TiTaO4 (Pmn21) | GGA-PBE | volume: 11.5 Å³ per atom
ordered MoS0.5Se1.5 (P3m1, trigonal), ε_biax = -0.75% in the (0001) plane | LDA | volume: 18.5 Å³ per atom
TiNbN2 (P2/m, monoclinic) | PET-OMat-S (machine-learned potential) | volume: 10.3 Å³ per atom
ordered Ga0.75Al0.25P (Cm, monoclinic), ε_biax = +1.5% in the (001) plane | GFN1-xTB (tight binding) | volume: 22.6 Å³ per atom
LiLaBr4 (R-3m) | PET-MAD-S 1.6+D3(BJ) (machine-learned potential) | volume: 27.7 Å³ per atom
YH2F (P4/mmm, tetragonal), at p = 6 GPa | GGA-PBEsol | volume: 17.3 Å³ per atom
ordered WS0.75Se1.25 (P3m1, trigonal), ε_biax = -2% in the (0001) plane | PET-MAD-S 1.6+D3(BJ) (machine-learned potential) | volume: 19.0 Å³ per atom
La2YAl3O9 (Cmmm, orthorhombic) | r²SCAN | volume: 10.5 Å³ per atom
CrB (Cmcm), -1% uniaxial strain along [010] | PET-OMat-S (machine-learned potential) | volume: 8.3 Å³ per atom [lab value: unstrained CrB (Cmcm): volume = 8.55 Å³/atom (diffraction)]
PbSnTe2 (R-3m, rhombohedral) | AM05 | volume: 32.5 Å³ per atom
TiMo3Ru4 (Cmmm, orthorhombic) | LDA | volume: 14.1 Å³ per atom
NiSi2 (Fm-3m) | GGA-PBE | volume: 13.5 Å³ per atom [lab value: volume = 13.17 Å³/atom (diffraction)]
TiZrVSi6 (P2, monoclinic) | r²SCAN | volume: 14.4 Å³ per atom
Ti2W3Cu (C2), at 3 GPa | PET-OMAD-S (machine-learned potential) | volume: 15.0 Å³ per atom
α-caesium lead iodide, at p = 0.5 GPa | PET-OMat-S (machine-learned potential) | volume: 50.7 Å³ per atom [lab value: CsPbI3 (Pnma) at ambient pressure: volume = 47.46 Å³/atom (295 K, diffraction)]
YGaO3 (R-3c, rhombohedral) | SevenNet-0 (machine-learned potential) | volume: 11.4 Å³ per atom
Pb2ZrHfO6 (P4/mmm, tetragonal), at p = 6 GPa | GGA-PBE | volume: 14.0 Å³ per atom
Pd5In3 (Pbam, orthorhombic) | PET-OMat-S (machine-learned potential) | volume: 17.2 Å³ per atom [lab value: volume = 16.35 Å³/atom (diffraction)]
In2STe2 (R3m, rhombohedral) | LDA | volume: 26.5 Å³ per atom
Hf2Ru2AsP (P-6), -1% biaxial strain in the (0001) plane | LDA | volume: 14.8 Å³ per atom
Pb2Hg2SSe3 (Pm, monoclinic) | GGA-PBE | volume: 30.1 Å³ per atom
GeVCSn (P-4m2, tetragonal) | PET-OMat-S (machine-learned potential) | volume: 18.6 Å³ per atom
CsCl-type LaHg (Pm-3m, cubic) | MS2 | volume: 29.0 Å³ per atom [lab value: volume = 28.85 Å³/atom (diffraction)]
InSc2N3 (Cmcm) | PET-MAD-S 1.6 (machine-learned potential) | volume: 13.8 Å³ per atom
CdZnSeTe (P3m1, trigonal), ε_biax = +1% in the (0001) plane | PET-OMat-S (machine-learned potential) | volume: 30.2 Å³ per atom
Na2PdC2 (P-3m1, trigonal) | WC | volume: 18.1 Å³ per atom
GeS2 (germanium(IV) sulfide) (Pa-3, cubic) | r2SCAN+D3(BJ) | volume: 17.5 Å³ per atom [lab value: GeS2 (I-42d): volume = 22.88 Å³/atom (diffraction)]
ordered Mo0.75W0.25Te2 (Imm2, orthorhombic), ε_biax = +2% in the (010) plane | r2SCAN+rVV10 | volume: 26.6 Å³ per atom
Pd (palladium) (Im-3m, cubic) | GGA-PBE | volume: 15.4 Å³ per atom [lab value: Pd (Fm-3m): volume = 14.71 Å³/atom (diffraction)]
ZnAl2O4 spinel (Fd-3m) | GGA-PBE | volume: 9.8 Å³ per atom [lab value: volume = 9.46 Å³/atom (diffraction)]
PX-phase lead titanium oxide, ε_biax = -1.5% in the (001) plane | GGA-PBE | volume: 14.9 Å³ per atom [lab value: unstrained PbTiO3 (I4/m): volume = 14.65 Å³/atom (293 K, diffraction)]
Ni3In2 (R-3m, rhombohedral) | PET-OMat-S (machine-learned potential) | volume: 15.5 Å³ per atom